First-principles data

According to LDA, Li₂CdPd in Fm3̄m, No. 225 has a density of states within about 0.4 eV of the Fermi level of 0.261 states/eV per atom.
According to HSEsol, a neutral N interstitial in Li2PNO2 in Cmc21 (48-atom cell) has a calculated widest gap near the Fermi level of 3.585 eV, a calculated gap between filled and empty levels of 2.652 eV, a net spin moment of the cell of 1 μB and a largest spin moment on one atom of 0.208 μB.
At the PBE level, the (110) surface of Nb3Mo4 in C2/m (4.4 Å film) shows a calculated band gap of 0.00 eV.
At the HSE03 level, a 2D form of O1-nickel(IV) oxide (1 layer) shows an electron affinity of 6.89 eV.
At the PET-MAD-S 1.6 (machine-learned potential) level, the neutral As vacancy in In₃AsSb₂ in Cm, No. 8 (under +2.25% of biaxial strain in the (001) plane, 30-atom cell, from the pure elements) shows a defect formation energy of 2.52 eV.
At the PBE level, the (112̄0) surface of NiAuSn₂ in P3̄m1, No. 164 (6.3 Å film) shows a density of states within about 0.2 eV of the Fermi level of 0.585 states/eV per atom.
At the PBE level, a neutral Hf-on-Zr antisite defect in HfZrN₂ in P4/nmm, No. 129 (32-atom cell) shows a density of states within about 0.4 eV of the Fermi level of 0.304 states/eV per atom.
According to LDA, the (0001) surface of VGe2 in P6222 (6.6 Å film) has a calculated band gap of 0.00 eV.
At the HSE06@PBE level, Al₅BN₆ in P6̄2m, No. 189 shows a calculated band gap of 3.38 eV.
At the PBEsol level, Al₂GaPSb₂ in I4̄m2, No. 119 shows a hole mass (harmonic mean over directions) of 0.143 m_e and a highest zone-centre vibration of the computed cell of 373.6 cm⁻¹.
According to PBEsol, the (100) surface of rutile hafnium(IV) oxide (12.0 Å film) has an ionization potential of 7.73 eV.
According to LDA, Si₅C₂Ge₂Sn in R3m, No. 160 has a density of states within about 0.4 eV of the Fermi level of 0.234 states/eV per atom, a shear modulus (Hill average) of 46.31 GPa, a Young's modulus (Hill average) of 119.2 GPa, an elastic constant C11 of 128.7 GPa, an elastic constant C12 of 55.83 GPa and an elastic constant C13 of 64.43 GPa.
At the PBE0 level, the neutral Al vacancy in ScAlN₂ in Pna2₁, No. 33 (32-atom cell) shows a calculated widest gap near the Fermi level of 1.931 eV, a calculated gap between filled and empty levels of 1.694 eV, a net spin moment of the cell of 3 μB and a largest spin moment on one atom of 0.533 μB.
According to MACE-MPA-0 (machine-learned potential), a neutral As-on-In antisite defect in InAl₂P₂As in Imm2, No. 44 (30-atom cell, from the pure elements) has a defect formation energy of 1.36 eV.
At the PBEsol level, In5AlSb6 in Pmm2 shows a lattice constant a of 4.564 Å, a lattice constant b of 13.72 Å and a lattice constant c of 6.452 Å.
According to PBE, the (110) surface of B2 nickel monoaluminide in Pm3̄m, No. 221 (8.2 Å film) has a work function of 4.77 eV. As measured, it has a work function of 4.81 eV (CsCl structure (B2), (110) face, photoemission low-energy cutoff).